crystal & symmetry & method & result & lab value \\
\hline
NbP (niobium monophosphide) & Pnma & DFT (PBEsol) & DOS within ~0.2 eV of E$_{F}$ 0.378 states/eV per atom & - \\
hexagonal gadolinium oxysulphide & - & DFT (PBEsol) & D$_{calc}$ 7.541 g/cm^3; mean NN distance 2.403 angstrom; unit-cell parameter a 3.820 angstrom; cell parameter along the c axis 6.596 angstrom; mean distance d$_{avg}$ of the 4 nearest atoms from the Gd site 2.288 angstrom & density = 7.3 g/cm³ (Tb-activated phosphor), a = 3.852 Å (powder XRD) \\
ordered Al$_{0.25}$Ga$_{0.75}$N & Pmm2 & HSE06@PBE & computed energy gap 2.49 eV & Al0.25Ga0.75N (alloy, amorphous): optical gap = 4.1 eV (film, from transmission cutoff near 300 nm, UV-visible transmission) \\
berthierite (FeSb$_{2}$S$_{4}$) & - & DFT (PBEsol) & V/N 18.9 Å^3/atom & volume = 21.77 Å³/atom (diffraction) \\